Cs2PdI2Br4 (I4/mmm): theory against experiment

Volume: calculated: r2SCAN+rVV10 34.95 Å³/atom; DFT-LDA 31.97 Å³/atom; HSEsol 35.39 Å³/atom; the RPA on the volume (on PBEsol's orbitals) 35.81 Å³/atom; r2SCAN meta-GGA 36.77 Å³/atom; TPSS 38.19 Å³/atom; rev-vdW-DF2 35.7 Å³/atom; GGA-PBEsol 34.3 Å³/atom; PET-MAD-S 1.6 (machine-learned potential) 36.78 Å³/atom | lab: 36.38 Å³/atom (diffraction)
Lattice constant a: calculated: r2SCAN meta-GGA 8.567 Å | lab: 8.49 Å
Lattice constant c: calculated: r2SCAN meta-GGA 9.028 Å | lab: 9.085 Å (diffraction)